Calculated properties

Within PBEsol, Ag2Mg2AsP (P4/nmm) (SL with (m, n) = (2, 2)) is found to have an atomic volume of 18.0 A^3/atom. Within SG4, MgAs2 (I4_122) is found to have an atomic volume of 23.4 A^3/atom. Within PET-OMat-S (machine-learned potential), Mg4CaBaSb4 (Cmme) (SL with (m, n) = (2, 2)) is found to have an atomic volume of 30.0 A^3/atom. Within r2SCAN, AgCuRu2Mg4 (P4/mmm) (SL with (m, n) = (2, 2)) is found to have an atomic volume of 15.5 A^3/atom. ZnCdCa2Se2S2 (Pm) (SL with (m, n) = (2, 2)) was studied in PBEsol, where its atomic volume equals 27.6 A^3/atom. Within SevenNet-0 (machine-learned potential), V4CrZrC2 (Amm2) (SL with (m, n) = (1, 1)) (remark: doubtful: it relaxed to a cell whose proportions differ from the given one's by over 8%) is found to have an atomic volume of 11.7 A^3/atom. Within PBEsol, tetragonal LaVO4 (I41/amd) is found to have an atomic volume of 14.9 A^3/atom. When LaVO4 (P21/c) is measured, the volume is 13.91 Å³/atom (diffraction). Within MACE-MPA-0 (machine-learned potential), LuY (P-3m1) (SL with (m, n) = (4, 4)) is found to have an atomic volume of 30.7 A^3/atom. Mg2SrAs2 (I4/mmm) was studied in PBEsol, where its atomic volume equals 23.8 A^3/atom. antifluorite dimagnesium carbide was studied in TM, where its atomic volume equals 13.2 A^3/atom. Pt6Sr2BC (P4mm) (SL with (m, n) = (2, 2)) was studied in PBEsol, where its atomic volume equals 16.0 A^3/atom. Within HSE12s, Pb2Ba (P-3m1) is found to have an atomic volume of 37.8 A^3/atom. KNaCu2Se2 (P-3m1) was studied in optB88-vdW, where its atomic volume equals 22.1 A^3/atom. Co2TiAsP (P3m1) (SL with (m, n) = (1, 1)) was studied in r2SCAN, where its atomic volume equals 13.7 A^3/atom. Fe3MnZr2Hf2 (P4mm) (SL with (m, n) = (2, 2)) was studied in PBEsol, where its atomic volume equals 15.1 A^3/atom. Within HSE06, MgZnC (P4/mmm) (4 + 4 superlattice) is found to have an atomic volume of 12.3 A^3/atom. Within PET-OMat-S (machine-learned potential), Pt3CuRhTa (R3m) is found to have an atomic volume of 15.5 A^3/atom. Os4YLa (F-43m) (SL with (m, n) = (1, 1)) was studied in HSE06, where its atomic volume equals 18.4 A^3/atom. ordered ZnS0.5Se0.5 (I-42d) was studied in PET-OMat-S (machine-learned potential), where its atomic volume equals 21.8 A^3/atom. D03 GaFe3 was studied in WC, where its atomic volume equals 11.6 A^3/atom. Experiment gives GaFe3 (Pm-3m) a volume of 12.45 Å³/atom (diffraction). Cu2CaSr3Sb2 (P-4m2) was studied in PBEsol, where its atomic volume equals 27.8 A^3/atom. MoVB3 (Amm2) (SL with (m, n) = (1, 1)) was studied in MACE-MPA-0 (machine-learned potential), where its atomic volume equals 8.9 A^3/atom. Sn2Ge2SeSTe2 (Pm) (SL with (m, n) = (1, 1)) was studied in PBEsol, where its atomic volume equals 25.8 A^3/atom. Co3Nb2Ge (P6_3/mmc) was studied in r2SCAN, where its atomic volume equals 12.9 A^3/atom. Within rev-vdW-DF2, Sn2ZnCdTe4 (P3m1) (1 + 1 superlattice) is found to have an atomic volume of 34.9 A^3/atom. Sn3Al2Sr2 (C2/m) was studied in r2SCAN, where its atomic volume equals 27.8 A^3/atom. Co3Fe3Pd2Pt2 (Pmn2_1) (SL with (m, n) = (2, 2)) was studied in PBEsol, where its atomic volume equals 12.7 A^3/atom. Within PBEsol, A-type Lu2O3 (P-3m1) is found to have an atomic volume of 12.5 A^3/atom. Measurements on Lu2O3 (I213) find a volume of 14.02 Å³/atom (diffraction). PdNiCo2Hf4 (Pmm2) (SL with (m, n) = (1, 1)) was studied in r2SCAN, where its atomic volume equals 16.3 A^3/atom. Within vdW-DF3-opt2, ordered Cd0.5Hg0.5Se (P-4m2) (SL with (m, n) = (1, 1)) is found to have an atomic volume of 29.5 A^3/atom. Within r2SCAN, Sc3BiSbTe (P2/c) (2 + 2 superlattice) is found to have an atomic volume of 26.1 A^3/atom. TaMoRh2 (P4/mmm) (4 + 4 superlattice) was studied in r2SCAN, where its atomic volume equals 15.1 A^3/atom.